Computed values

Within DFT-LDA, wurtzite AlN in P6₃mc is found to have a static k value of 8.5. In experiments on it, the static permittivity is 8.9.
Within DFT (PBE), CaF₂ in P4₂/mnm (ε_biax = +2.4% in the (001) plane) is found to have a static k value of 6.6. Experiment gives CaF2 (Fm-3m) a static permittivity of 6.8 (at 300 K, by the method of substitution, on single crystals).
Within DFT (PBEsol), TiO2 in P42/mnm (on the lattice of GeO2) is found to have a static k value of 83.7. As measured, unstrained TiO2 (rutile, P42/mnm) has a static permittivity of 114 (pigment).
CuAu-ordered GaP₀.₅As₀.₅ (keeping the Al₂PAs lattice) was studied in DFT (PBE) (remark: doubtful), where its static k value equals 14.8.
wurtzite ZnO (at a pressure of 4 GPa) was studied in DFT (PBEsol) (remark: doubtful), where its static k value equals 10.1. When ZnO (P63mc) at ambient pressure is measured, the static permittivity is 9.26.
ordered Sc₀.₅Al₀.₅N in P3m1 (ε_biax = +1.5% in the (0001) plane) was studied in DFT (PBE), where its static k value equals 12.4.
GeTiO₄ in Cmmm (keeping the GeSiO₄ lattice) was studied in DFT (PBEsol), where its static k value equals 27.5.
Ba₂AlTaO₆ in Fm3̄m was studied in RPBE, where its static k value equals 34.1.
Mg2SSe in P-4m2 was studied in DFT (PBEsol), where its static k value equals 7.0.
rock-salt NaF in Fm-3m was studied in PBE+D3(BJ), where its static k value equals 4.9. In the lab, NaF (Fm-3m) shows a static permittivity of 5.05.
2H-SiC in P63mc (-1% uniaxial strain along [0001]) was studied in DFT (PBE), where its static k value equals 10.5. Experiment gives unstrained SiC (phase not stated, 6-layer polytype) a static permittivity of 9.7 (given for both 3C and 6H polytypes).
HfO2 in P42/nmc (+1.5% uniaxial strain along [001]) was studied in DFT (PBEsol) (remark: doubtful), where its static k value equals 77.2. Measurements on unstrained HfO2 (phase not stated) find a static permittivity of 24.
ordered Hf₀.₅Zr₀.₅O₂ in Cmmm (uniaxially strained by +3% along [001]) was studied in DFT (PBE), where its static k value equals 40.7. Measurements on Hf0.5Zr0.5O2 (alloy, mixed orthorhombic/tetragonal) find a static permittivity of 61 (298 K, 10 nm ALD film, oxygen-deficient (0.1 s ozone dose), 1 kHz, zero bias, small-signal capacitance).
ordered Mg₀.₈Cd₀.₂O in Immm was studied in DFT (PBEsol), where its static k value equals 15.4.
Within DFT-LDA, tetragonal YOCl in P4/nmm (+1.12% shear strain between [001] and [100]) is found to have a static k value of 15.1.
La₂O₂Te in I4/mmm (ε_biax = +2% in the (001) plane, all other strains zero) was studied in DFT (PBE) (remark: doubtful), where its static k value equals 36.6.
LaScO₃ in P3m1 was studied in DFT (PBE), where its static k value equals 25.8. Experiment gives LaScO3 (Pnma) a static permittivity of 30 (298 K).
Within DFT (PBE), CuAg2TeS3Br in Cm (remark: doubtful) is found to have a static k value of 12.2.
K2CaC2O6 in R-3m (+3% uniaxial strain along [1-100]) was studied in DFT (PBEsol), where its static k value equals 7.7.
Within DFT (PBEsol), rhombohedral Al₄C₃ in R3̄m is found to have a static k value of 17.2.
ordered Ba₀.₅Sr₀.₅Cl₂ in P4/mmm was studied in DFT (PBEsol), where its static k value equals 7.8.
ordered AlSe₀.₅S₀.₅ in P6̄m2 (at a pressure of 2 GPa) was studied in PBE+D3(BJ), where its static k value equals 8.8.
Within DFT (PBEsol), Ag₃Cl₂Br in I4/mmm is found to have a static k value of 13.7.
Ba₂YNbO₆ in Fm3̄m was studied in DFT (PBE), where its static k value equals 63.4. Experiment gives Ba2YNbO6 (Fm-3m) a static permittivity of 33 (at 1 MHz).